Simulation summary

compound; space group; case; theory; remark; result; measured
Y4AsO4Cl; P2/m; +1% uniaxial strain along [010]; DFT-PBE; -; average electron effective mass 0.71 m0; -
Zn2Fe2OF6; Fd-3m; -; PBE+U; -; volume 12.0 Å3/atom; -
WSnO5; Pm; -; PET-OMat-S (machine-learned potential); -; volume 14.2 Å3/atom; -
Bi2Pt3Se2; I213; -; DFT-PBE; -; "a-axis lattice constant 8.667 Å; mass density 11.85 g cm⁻³; avg. NN distance rNN 2.572 Å"; a = 8.493 Å (powder X-ray diffraction)
In2SeS; -; isolated sheet; WC; doubtful; electron affinity (EA) 4.53 eV; -
PtNiCu2Al4; Pmmm; -; DFT-PBE; -; volume 13.4 Å3/atom; -
PtRb2Cl6; Fm-3m; on the lattice of K2PtCl6; GW (G₀W₀@PBE); -; computed minimum direct band gap 3.967 eV; -
NbTa2N3; P-62m; at 8 GPa; DFT-PBEsol; -; volume 10.9 Å3/atom; -
A-type Lu2O3; P-3m1; -0.8% uniaxial strain along [0001]; DFT-PBE; -; volume 12.6 Å3/atom; unstrained Lu2O3 (I213): volume 13.94 Å³/atom (diffraction)
W2ZnCdO8; P2; +1.5% uniaxial strain along [010]; DFT (LDA); -; "first-shell Zn bond distance (max.) 2.268 Å; mean transverse strain ε_trans -0.488 %"; -
V2Bi2O7; Fd-3m; -; PBE+U; -; formation energy per atom -2.10 eV per atom; -
Ru4GeSi3; R3; +1.2% uniaxial strain along [0001]; DFT-PBEsol; -; volume 13.3 Å3/atom; -
BiGaO3; Pm-3m; -; DFT-r2SCAN; -; "Hill shear modulus 107.4 GPa; Young's modulus (Voigt–Reuss–Hill average) 273.7 GPa; c11 335.5 GPa; c12 135.7 GPa; c44 112.6 GPa"; -
YNi2P2; I4/mmm; on the lattice of YNi2Si2; DFT-PBEsol; -; "average DOS within approximately ±0.2 eV of the Fermi level 0.328 states/eV per atom; direction-averaged ωp 4.219 eV; basal-plane Drude plasma energy ħω_p 4.004 eV; unscreened plasma frequency along c 4.619 eV; orientationally averaged ρλ figure of merit 15.03 10⁻¹⁶ Ω m²; basal-plane ρλ 16.93 10⁻¹⁶ Ω m²"; -
Au2Mn; I4/mmm; +1.6% biaxial strain in the (001) plane; DFT-PBEsol; -; out-of-plane strain normal to (001) -1.911 %; -
InGa5As6; Cm; -; MACE-MPA-0 (machine-learned potential); -; volume 24.7 Å3/atom; -